First-principles data

In2S2Te [I41md]
functional: TPSS
calculated band-gap energy: 1.69 eV

ZnO, nanosheet
functional: PBE+D3
calculated band-gap energy: 0.84 eV

Ti5VC4 [P-3m1]
functional: PBEsol
calculated band-gap energy: 0.00 eV

Ca2Ag2CTe [P-6m2], in the unit cell of Sr2Ag2CTe
functional: PBE
calculated band-gap energy: 0.00 eV

ordered In0.5Al0.5As [Pmn21], in the unit cell of GaAlAs2
functional: r2SCAN
calculated band-gap energy: 1.36 eV

wurtzite GaP [P63mc]
functional: AM05
calculated band-gap energy: 1.34 eV
observed: GaP (P63mc): band gap 2.19 eV (nanostructure, film, 10 K, photoluminescence excitation)

ordered Cd0.8Hg0.2Se [I-4m2], (100) biaxial strain, ε = +3%
functional: PBEsol
calculated band-gap energy: 0.00 eV

LT-TiPtGe
functional: GW (G0W0@PBE)
calculated band-gap energy: 1.28 eV

Sc5In2N7 [I4/mmm], (001) biaxial strain, ε = -2.25%
functional: r2SCAN
calculated band-gap energy: 0.44 eV

MnFe5 [P-3m1]
functional: r2SCAN
calculated band-gap energy: 0.00 eV

Al4P3As [I-42m], -1% biaxial strain in the (001) plane
functional: HSE06@PBE
calculated band-gap energy: 2.01 eV

Pb2SnTiO6 [P4mm], started as Cm
functional: HSE06
calculated band-gap energy: 3.49 eV

MoCd3 [Pm-3m]
functional: PBEsol
calculated band-gap energy: 0.00 eV

Na2CdSn [P63/mmc]
functional: PBE
calculated band-gap energy: 0.00 eV

Co2Au3In3 [P3m1], uniaxial strain ε = +1.5% along [0001]
functional: r2SCAN+rVV10
calculated band-gap energy: 0.00 eV

MgLu2S4 thiospinel, starting from the I41/amd structure
functional: PBEsol
calculated band-gap energy: 1.84 eV

AlGaB4N6 [Pm], -2% biaxial strain in the (001) plane
functional: PBEsol
calculated band-gap energy: 2.24 eV

In3SbS2Se4 [Cm]
functional: LDA
calculated band-gap energy: 0.33 eV

GeC4Si3 [P3m1]
functional: GW (G0W0@PBE)
calculated band-gap energy: 1.98 eV

AuLi5Cl6 [R3], -1.2% uniaxial strain along [0001]
functional: PBE0@PBE
calculated band-gap energy: 4.68 eV

LiTaO3 [R-3c], uniaxial strain ε = -2% along [0001]
functional: HSE06@PBE
remark: doubtful: the step to a band edge, which was taken from another method's bands, may not hold here
calculated band-gap energy: 5.16 eV
observed: unstrained LiTaO3 (R3c): band gap 4.7 eV

Cs2LiAlH6 [Fm-3m]
functional: HSE03
calculated band-gap energy: 3.03 eV

ZrSnS4, nanosheet
functional: HSEsol
calculated band-gap energy: 1.08 eV

Cd6S3Se2Te [P31m]
functional: WC
calculated band-gap energy: 0.37 eV